{"formula": "Li₃Tl₂Br₅", "sg": "C2/m", "case": "+0.5% isotropic strain within the (001) plane", "xc": "DD-r²SCANH+SOC", "calculated band gap [eV]": 4.7}
{"formula": "Co2FeZn", "sg": "P4/mmm", "xc": "r2SCAN", "calculated band gap [eV]": 0.0}
{"formula": "ordered Cs₀.₅Rb₀.₅MgAs", "sg": "P4mm", "xc": "DD-r²SCANH", "calculated band gap [eV]": 2.2}
{"formula": "SrPbTeO6", "sg": "P312", "case": "+3% shear strain between [0001] and [11-20]", "xc": "HSE06", "calculated band gap [eV]": 3.4}
{"formula": "Sr₂SbSnAs", "sg": "P2₁/m", "xc": "HISS", "calculated band gap [eV]": 0.9}
{"formula": "CoCuPt₈", "sg": "Cmmm", "xc": "SOGGA", "calculated band gap [eV]": 0.0}
{"formula": "HfW", "sg": "Fd3̄m", "xc": "HSE06", "calculated band gap [eV]": 0.0}
{"formula": "Sr2Sc2O5", "sg": "C2/m", "case": "at 10 GPa", "xc": "B1WC", "calculated band gap [eV]": 4.7}
{"formula": "ordered CuGa₀.₅Al₀.₅O₂", "sg": "P6̄m2", "xc": "HSE06", "calculated band gap [eV]": 2.8, "experiment": "CuGa0.5Al0.5O2 (alloy, R-3m): band gap 2.84 eV (optical absorption)"}
{"formula": "LuBi₂O₄Cl", "sg": "P4/mmm", "xc": "PBEsol+SOC", "calculated band gap [eV]": 1.0}
{"formula": "ZnAl₂GeN₄", "sg": "Pm", "case": "constrained to the ZnAl₂SnN₄ lattice", "xc": "r²SCANh", "calculated band gap [eV]": 2.3}
{"formula": "ZrSn₂S₂Se₄", "sg": "P3m1", "case": "+2.4% uniaxial deformation along [0001], cell otherwise fixed", "xc": "LDA", "calculated band gap [eV]": 0.3}
{"formula": "Li₄AuBr₅", "sg": "R3m", "xc": "vdW-DF-cx", "calculated band gap [eV]": 1.4}
{"formula": "LiCuSe", "sg": "F4̄3m", "case": "constrained to the LiCuS lattice", "xc": "HSE06", "calculated band gap [eV]": 2.2}
{"formula": "Mo₂RhAl", "sg": "Pmmm", "xc": "PBEsol", "calculated band gap [eV]": 0.0}
{"formula": "alpha-SnS", "sg": "Pnma", "case": "+1.5% isotropic strain within the (001) plane", "xc": "HISS", "calculated band gap [eV]": 1.7, "experiment": "unstrained SnS (Pnma): band gap 1.09 eV"}